Simulation summary

Compound  Space group  System  Functional  Remark  Result  observed
MgCd2ZnS4  No. 156  -  PBE0  -  calculated VBM–CBM gap 3.41 eV  -
HgZn2Sn3P6  P-4m2  +2% biaxial strain in the (110) plane, other dimensions held  GGA-PBE  -  strain-induced change in total energy 7.705 meV atom⁻¹; mean in-plane stress σ∥ (positive = tensile) 2.532 GPa  -
δ′-niobium(III) nitride  No. 194  -  rev-vdW-DF2  -  DOS near EF (about ±0.2 eV) 0.314 states/eV per atom; polycrystalline shear modulus in the Voigt-Reuss-Hill approximation 185.7 GPa; E_VRH 464.9 GPa; ΔE relative to I41md 122.8 meV atom⁻¹; VRH Poisson's ratio 0.252; longitudinal wave velocity of the polycrystalline aggregate 8.319 km s⁻¹  NbN (hexagonal epsilon, P63/mmc): Young's modulus = 510 GPa (ceramic, 300 K, ultrasonic measurements); NbN (hexagonal epsilon-NbN, P63/mmc): shear modulus = 200.5 GPa (ceramic, 300 K, ultrasonic interferometry), Poisson's ratio = 0.272 (ceramic, 300 K, ultrasonic interferometry), longitudinal speed of sound = 8.77 km/s (ceramic, 300 K, ultrasonic interferometry)
HfNbN2  P-6m2  -1% uniaxial strain along [11-20]  GGA-PBEsol  -  cell volume per atom 10.8 Å^3/atom  -
GaN (gallium mononitride)  No. 194  -  GGA-PBE  doubtful: it includes the strain energy of another functional's geometry  total energy per atom referenced to the wurtzite (B4) structure 490.5 meV atom⁻¹  -
ErZnPb  F-43m  +3% biaxial strain in the (001) plane  GGA-PBEsol  not the ground state  cell volume per atom 25.6 Å^3/atom  -
GaAlAs2  No. 156  -  GLLB-SC  -  calculated Eg^dir 1.659 eV  -
AlGe2TaO6  Fm-3m  at 8 GPa  mBJ  -  calculated Eg^dir 2.844 eV  -